Simulation summary

A15 Nb₃Sn (No. 223)
functional: HISS
V/N: 18.4 Å³/atom
experiment: volume = 18.42 Å³/atom (diffraction)